Relaxed structures from a DFT study of Sb on Ca's site in CaF2 (Fm-3m)

They can include metastable forms and reference structures, such as a clean host or a free molecule. Learned potentials proposed many of the starting structures, and made any amorphous part.

A periodic cell (Ca19F40Sb, charge -3), relaxed in r2SCAN:
60
Lattice="-2.7192 5.4383 8.1575 8.1575 5.4383 2.7192 -8.1575 5.4383 -2.7192" pbc="T T T"
F -6.307 7.332 -0.8
Ca -5.43 5.468 -0.115
Ca -2.748 2.743 -0.019
Ca -2.758 8.251 -0.018
F -4.125 4.13 1.288
F -1.451 4.182 1.254
F 1.226 4.202 1.314
F -4.125 6.849 1.299
F -1.419 6.83 1.288
F -4.192 9.592 1.326
F 3.906 4.16 1.351
F 1.25 6.822 1.357
F 3.951 6.85 1.353
F -6.88 6.788 1.491
F -1.577 9.434 1.503
F 1.521 9.33 1.598
Ca -2.758 5.521 2.647
Ca -5.495 8.192 2.649
Ca -0.057 2.742 2.695
Ca 2.595 5.488 2.67
Ca -0.057 8.237 2.686
Ca -2.756 10.932 2.701
F -8.834 8.857 3.38
F -1.431 4.186 3.868
F 1.295 4.121 4.027
F 3.933 6.834 4.031
F -4.114 6.862 3.974
F -1.381 6.884 4.006
F -6.558 9.617 4.008
F -4.026 9.565 4.028
F -4.104 12.34 4.028
F 1.28 6.851 4.055
F -1.368 9.592 4.114
F 1.314 9.585 4.14
F -1.427 12.267 4.159
F 6.482 7.066 4.312
F -8.376 10.932 5.291
Ca -2.745 8.19 5.388
Ca 2.681 8.237 5.382
Ca -5.424 10.966 5.388
Ca -2.723 13.75 5.423
Ca -0.018 5.436 5.453
Ca -0.053 10.942 5.487
F -4.348 6.956 6.599
F 1.359 6.939 6.688
F -4.067 9.57 6.719
F 4.033 9.617 6.656
F -3.989 12.242 6.737
F -1.347 9.472 6.759
F -6.678 9.551 6.776
F 1.317 9.567 6.803
F -6.61 12.297 6.76
F 1.36 12.315 6.836
F -1.354 12.127 6.919
Sb -2.308 5.957 7.497
Ca -2.765 10.891 8.117
Ca 2.633 10.909 8.11
Ca -0.008 13.748 8.131
Ca -0.044 8.117 8.179
F 3.688 9.292 9.195

A periodic cell (Ca19F40Sb, atomic moments summing to 0.6 μB), relaxed in r2SCAN:
60
Lattice="-2.7192 5.4383 8.1575 8.1575 5.4383 2.7192 -8.1575 5.4383 -2.7192" pbc="T T T"
F -6.812 6.739 -1.386
F -4.12 6.792 -1.351
Ca -2.758 2.741 -0.012
Ca -5.43 5.417 0.032
Ca -0.012 5.439 0
Ca -2.775 8.123 0.024
F -1.386 6.704 1.321
F -6.808 6.805 1.339
F -4.198 9.524 1.347
F -1.374 4.017 1.378
F 1.359 4.033 1.372
F -4.09 4.078 1.37
F -4.103 6.789 1.369
F 1.321 6.764 1.351
F 4.014 6.793 1.361
F 1.493 9.426 1.446
F -1.642 9.281 1.584
Ca -0.012 2.731 2.738
Ca -2.728 5.432 2.725
Ca 2.695 5.436 2.709
Sb 8.144 5.44 2.718
Ca -0.028 8.143 2.722
Ca -5.462 8.16 2.72
Ca -2.774 10.844 2.743
F 6.777 6.746 4.029
F -1.378 6.782 4.006
F -1.371 12.243 4.046
F -1.374 4.073 4.111
F 1.312 4.08 4.072
F -4.091 6.795 4.055
F 1.363 6.803 4.074
F 4.079 6.801 4.081
F -6.824 9.515 4.076
F -4.109 9.513 4.083
F 1.344 9.521 4.103
F -9.522 9.57 4.128
F -4.057 12.237 4.085
F -1.369 9.534 4.151
Ca 0.029 5.472 5.415
Ca -2.718 8.172 5.435
Ca 2.716 8.156 5.437
Ca -5.44 10.879 5.448
Ca -0.018 10.884 5.433
Ca -2.733 13.585 5.42
F -1.104 7.035 6.573
F -4.24 6.888 6.713
F 1.453 6.792 6.81
F -6.76 9.523 6.796
F 1.357 9.527 6.788
F 4.063 9.511 6.818
F -4.067 9.551 6.807
F -1.359 9.611 6.836
F 1.344 12.237 6.788
F -4.103 12.282 6.785
F -1.371 12.299 6.779
Ca 0.03 8.193 8.133
Ca 2.683 10.898 8.125
Ca 0.011 13.575 8.17
F 1.374 9.523 9.509
F 4.066 9.576 9.542
